Simulation summary

## HgZnGa3As3Se2 (space group Pmn2_1)
r²SCAN+rVV10 results
magnetization M: 0.00 Bohr magnetons per atom

## Sc4Mg11Si (space group P2_1/m)
r2SCAN meta-GGA results
max. atomic moment: 0.37 Bohr magnetons
spontaneous magnetization: 0.00 T
modulus of the electron spin polarization P(EF): 0.00 %
energy of the lowest non-ferromagnetic order relative to the ferromagnetic state: -41.2 meV per magnetic atom

## NH4TlGe2Cl6 (space group P21)
r²SCAN+rVV10 results
cell volume per atom: 20.6 Å³/atom

## KBa2PCl2 (space group P63/mmc)
r2SCAN meta-GGA results
enthalpy of formation: -2.04 eV atom⁻¹

## ZnMo2O4 (space group C2/c)
r²SCAN+U results
bulk modulus B0: 168 GPa

## Nb3Ni2Si (space group Imma), (112) facet, non-spin-polarized
r2SCAN meta-GGA results
specific surface energy: 2.46 J/m2

## Cd3SnAsPSe2 (space group Pmm2)
HSEsol results
cell volume per atom: 27.0 Å³/atom

## Sb2O5 (space group C222_1)
HSE06 hybrid DFT results
cell volume per atom: 12.8 Å³/atom
observed: Sb2O5 (C2/c): volume = 11.37 Å³/atom (diffraction)

## RbGaGe4Se10 (space group Pc)
r²SCAN+rVV10 results
enthalpy of formation: -0.49 eV atom⁻¹

## κ-Ga2O3 (space group Pna21)
r2SCAN meta-GGA results
bulk modulus B0: 201 GPa
observed: Ga2O3 (C2/m): bulk modulus = 182.6 GPa (single crystal, resonant ultrasound spectroscopy)

## Mo2ReAl (space group Fm-3m), (100) facet
r2SCAN meta-GGA results
specific surface energy: 2.66 J/m2

## NaZr2TaC2S2 (space group R-3m)
r2SCAN meta-GGA results
density: 6.44 g/cm^3
formation energy ΔEcp relative to the most competing phases: 34 meV/atom
cohesive energy per atom: 6.49 eV atom⁻¹
density of states at the Fermi energy: 0.16 per eV per atom

## NiCoCrNbO6 (space group R3)
r²SCAN+rVV10 results
shear modulus: 87 GPa
Young's modulus E: 232 GPa

## KGd2H2S2 (space group R-3m), (10-17) surface
r2SCAN meta-GGA results
specific surface energy: 0.60 J/m2

## ordered InAs0.25P0.75 (space group P-43m)
r²SCAN+rVV10 results
shear modulus: 32 GPa
Young's modulus E: 84 GPa

## Pt2NiAl (space group I4/mmm)
r2SCAN meta-GGA results
density: 14.49 g/cm^3
formation energy ΔEcp relative to the most competing phases: 23 meV/atom
cohesive energy per atom: 5.57 eV atom⁻¹
density of states at the Fermi energy: 1.11 per eV per atom

## In7AsP6 (space group I-4m2)
r²SCAN+rVV10 results
calculated energy band gap: 0.90 eV

## Th2Tc3CoSi4 (space group Ibam)
r2SCAN meta-GGA results
shear modulus: 67 GPa
Young's modulus E: 176 GPa

## Th2CN (space group R-3m)
HSE06 hybrid DFT results
magnetization M: 0.00 Bohr magnetons per atom

## Mn13Pt6Sb13 (space group R3)
r2SCAN meta-GGA results
magnetization M: 1.66 Bohr magnetons per atom

## CsTi3O6 (space group C2/m)
r2SCAN meta-GGA results
bulk modulus B0: 76 GPa

## Ti3WSiB7 (space group Cmcm)
DFT (PBEsol) results
shear modulus: 242 GPa
Young's modulus E: 560 GPa

## YAlSiTe (space group P-3m1), (0001) facet
r²SCAN+rVV10 results
workfunction: 5.74 eV

## ScVO4 (space group Pnma)
r²SCAN+rVV10 results
formation energy ΔEcp relative to the most competing phases: 40 meV/atom